With r²SCAN, we obtain for CaCsP (P4/nmm, #129) an enthalpy of formation of -0.99 eV/atom.
With r²SCAN, we obtain for VTi$_3$C$_2$ (R$\bar{3}$m, #166) an electron-phonon resistivity at 300 K of 56.1 uOhm cm.
Calculations on ThCs$_2$Br$_5$I (I4mm, #107) with GGA-PBEsol yield a CBM effective mass of 1.42 m_e.
Calculations on CsSbS$_2$ (R3m, #160) with r²SCAN yield a lowest optical-branch frequency at the BZ center (negative for an imaginary mode) of -40.05 cm⁻¹, an ε$_∞$ (isotropic average) of 7.860 and a n$_∞$ (orientational average) of 2.804.
With HSE03, we obtain for MnPdCuGe2 (I-4m2) a calculated VBM–CBM gap of 0.00 eV.
With GGA-PBEsol, we obtain for Sn$_2$TiZrC$_4$ (P3m1, #156) an enthalpy of formation of 0.36 eV/atom.
Calculations on YK$_2$SbTe$_4$ (P2/m, #10) with PET-OMat-S (machine-learned potential) (remark: without LO-TO splitting) yield an ω$_{max}$(Γ) of 166 cm⁻¹.
Calculations on ZnYAsO (P4/nmm, #129) (lattice fixed to that of YZnPO) with M06-HF yield a calculated VBM–CBM gap of 6.21 eV. In the lab, unstrained ZnYAsO (P4/nmm) shows a band gap of 1.9 eV (optical).
Calculations on HfZrGeS$_6$ (P3m1, #156) with DFT-LDA yield an enthalpy of formation of -1.25 eV/atom.
With r²SCAN, we obtain for SrNiZn2 (R3m) a calculated VBM–CBM gap of 0.00 eV.
With MACE-MPA-0+D3(BJ) (machine-learned potential), we obtain for alpha-Bi$_2$SeO$_5$ (Aem2, #39) (+0.8% [001] uniaxial strain) an average volume per atom of 16.2 Å³/atom. Measurements on unstrained Bi2SeO5 (Aem2) find a volume of 15.91 Å³/atom (293 K, diffraction).
With GGA-PBEsol, we obtain for ordered Sn$_{0.2}$Ge$_{0.8}$ (Imma, #74) an incompressibility of 60 GPa.
Calculations on Mg$_3$N$_2$ (R$\bar{3}$c, #167) (+0.5% [0001] uniaxial strain) with DFT-LDA yield a calculated lowest direct band-gap energy E$_{dir}$ of 1.369 eV. Experimentally, unstrained Mg3N2 (anti-bixbyite, Ia-3) has a band gap of 2.8 eV.
With GGA-PBEsol, we obtain for Mg$_2$SrAs$_2$O$_8$ (R$\bar{3}$, #148) a hole effective mass (harmonic mean over directions) of 2.882 m_e, a Voigt–Reuss–Hill shear modulus of 43.93 GPa, an aggregate Young's modulus Y (VRH) of 108.3 GPa, a C$_{11}$ of 182.6 GPa and a C$_{12}$ of 69.52 GPa.
Calculations on ScLaPt2Al2 (P-3m1) (at 4 GPa) with GGA-PBEsol yield a DOS within ~0.2 eV of E$_F$ of 0.622 states/eV per atom.
With r²SCAN+SOC, we obtain for HfNb2N (P4/nmm) an enthalpy of formation of -0.90 eV/atom.
With SCAN, we obtain for Fe3Zn (P4/mmm) a total magnetic moment per atom of 2.03 μB per atom.
Calculations on Sc$_2$N (P$\bar{3}$m1, #164) with HSE yield a lowest optical-branch frequency at the BZ center (negative for an imaginary mode) of 207.7 cm⁻¹.
Calculations on AuNa$_3$Se$_2$ (R$\bar{3}$c, #167) with WC yield a hole effective mass (harmonic mean over directions) of 1.018 m_e, a Voigt–Reuss–Hill shear modulus of 12.28 GPa, an aggregate Young's modulus Y (VRH) of 31.79 GPa, a C$_{11}$ of 36.17 GPa and a C$_{12}$ of 17.50 GPa.
Calculations on Cu$_5$Cr (P4/mmm, #123) (lattice fixed to that of CrNi$_5$) with MACE-MPA-0 (machine-learned potential) yield a lowest optical-branch frequency at the BZ center (negative for an imaginary mode) of 101.8 cm⁻¹.
With HSE, we obtain for CdBa$_4$Te$_5$ (I4/mmm, #139) (lattice fixed to that of Ba$_4$SrTe$_5$) a lowest optical-branch frequency at the BZ center (negative for an imaginary mode) of -88.62 cm⁻¹.
With MACE-MPA-0 (machine-learned potential), we obtain for PtLaGe$_3$ (I4mm, #107) an incompressibility of 96 GPa.
Calculations on Ca5Pd (P-62m) with revTPSS yield an average volume per atom of 32.8 Å³/atom.
With rVV10, we obtain for SbScSeSTe (Cm, #8) an enthalpy of formation of -0.94 eV/atom.
Calculations on TiZrCl$_5$F (I4mm, #107) with vdW-DF-C09 (remark: not the ground state; doubtful: it includes the strain energy of another functional's geometry) yield an enthalpy of formation of -2.08 eV/atom.
Calculations on TiCu$_2$Na$_2$Te$_4$ (C2/m, #12) with r²SCAN (remark: without LO-TO splitting) yield an ω$_{max}$(Γ) of 228 cm⁻¹.
Calculations on AlZnSc$_2$ (P4/mmm, #123) with HSE yield a DOS within ~0.2 eV of E$_F$ of 0.416 states/eV per atom, a Fermi-surface average of v$_F$ of 4.583 10⁵ m/s, a Voigt–Reuss–Hill shear modulus of 53.58 GPa, an aggregate Young's modulus Y (VRH) of 131.5 GPa, a C$_{11}$ of 114.1 GPa and a C$_{12}$ of 60.15 GPa.
Calculations on AlMgCu$_6$ (P$\bar{6}$m2, #187) (lattice fixed to that of Cu$_6$ZnAl) with DFT-LDA yield a DOS within ~0.2 eV of E$_F$ of 0.322 states/eV per atom.
With vdW-DF3-opt2, we obtain for MgZn3S2Te2 (R3m) a calculated lowest direct band-gap energy E$_{dir}$ of 0.396 eV.
Calculations on MgLiNaTe$_2$ (P3m1, #156) with DD-RSH-CAM yield a calculated lowest direct band-gap energy E$_{dir}$ of 3.087 eV.
Calculations on Cu$_2$Rh (P$\bar{3}$m1, #164) with optB88-vdW yield a DOS within ~0.2 eV of E$_F$ of 0.875 states/eV per atom, a Fermi-surface average of v$_F$ of 3.593 10⁵ m/s, a Drude plasma energy ħω_p averaged over directions of 6.575 eV, a basal-plane Drude plasma energy ħω_p of 6.824 eV, a Drude plasma energy ħω_p along the c axis of 6.046 eV and a directionally averaged resistivity–mean free path product of 7.163 10⁻¹⁶ Ω m².
Calculations on ZrCd$_2$N$_2$ (P$\bar{3}$m1, #164) with r²SCAN yield a lowest optical-branch frequency at the BZ center (negative for an imaginary mode) of 55.89 cm⁻¹.